Formula & Symmetry & Case & Functional & Remark & Result & measured \\
\hline
orthorhombic ordered AlP$_{0.4}$As$_{0.2}$Sb$_{0.4}$ & #44 & at 1.5 GPa & MACE-MPA-0+D3(BJ) (machine-learned potential) & - & atomic volume 23 Å^3/atom & - \\
hexagonal MoGe$_{2}$ & #180 & (0001)-plane biaxial strain: +1.5% & r2SCAN & - & lattice constant a 4.878 Å; c-axis length 6.705 Å; crystallographic density D$_{x}$ 8.698 g cm⁻³; avg. NN distance r$_{NN}$ 2.641 Å; shortest Mo nearest-neighbour distance 2.642 Å; d$_{max}$ from Mo to its first coordination shell 2.817 Å & unstrained MoGe2 (β, MoSi2 type, I4/mmm): density 8.91 g/cm³ (X-ray) \\
monoclinic C$_{4}$H$_{10}$N$_{4}$O$_{2}$ & #14 & - & rVV10 & - & atomic volume 8 Å^3/atom & volume 8.16 Å³/atom (173 K, diffraction) \\
orthorhombic Sn$_{4}$Co & #68 & - & HSE06 & - & calculated E$_{gap}$ 0.0 eV & - \\
hexagonal SrRbSb & #194 & - & SCAN+rVV10 & - & E$_{form}$ -0.9 eV per atom & - \\
monoclinic AgCuGeS$_{3}$ & #8 & - & SevenNet-l3i5 (machine-learned potential) & - & atomic volume 21 Å^3/atom & - \\
akimotoite (MgSiO$_{3}$) & - & (11$\bar{2}$0)-plane biaxial strain: -1.5% & PBEsol & - & atomic volume 9 Å^3/atom & unstrained MgSiO3 (R-3): volume 8.75 Å³/atom (diffraction) \\
tetragonal NiCoFe$_{2}$Pt & #99 & - & PBEsol & - & E$_{form}$ 0.0 eV per atom & - \\
triclinic Zr$_{2}$HfS$_{5}$Te & #1 & (001)-plane biaxial strain: -1% & CHGNet 0.3.0+D3(BJ) (machine-learned potential) & - & strain energy 1.084 meV atom⁻¹; average in-plane normal stress (+ tensile, − compressive) -0.731 GPa & - \\
hexagonal Fe$_{4}$BaO$_{7}$ & #176 & - & PBEsol & not the ground state; doubtful & atomic volume 12 Å^3/atom & volume 13.27 Å³/atom (diffraction) \\
W5S6 & P-31c & on the lattice of Cr5S6 & HSE06 & - & calculated E$_{gap}$ 0.0 eV & - \\
orthorhombic Al$_{2}$S$_{3}$ & #44 & - & GLLB-SC & - & calculated E$_{g}$ (direct) 4.091 eV & Al2S3 (P61): band gap 4.1 eV \\
monoclinic ordered ZrVSi$_{0.25}$Ge$_{0.75}$ & #6 & - & r2SCAN & - & bulk modulus 159 GPa & - \\
orthorhombic Cu$_{2}$Sr$_{3}$O$_{5}$ & #71 & - & PBEsol+DMFT & doubtful: the run may have ended in a false, metastable or unconverged electronic or spin state & calculated E$_{gap}$ 0.0 eV & - \\
triclinic PSiF$_{7}$ & #2 & - & LDA & - & E$_{form}$ -2.6 eV per atom & - \\
B11 AuTi & - & uniaxial [001] strain of -1.6% & CHGNet 0.3.0 (machine-learned potential) & doubtful: it relaxed to a cell whose proportions differ from the given one's by over 8% & atomic volume 17 Å^3/atom & unstrained AuTi (Pm-3m): volume 17.23 Å³/atom (diffraction) \\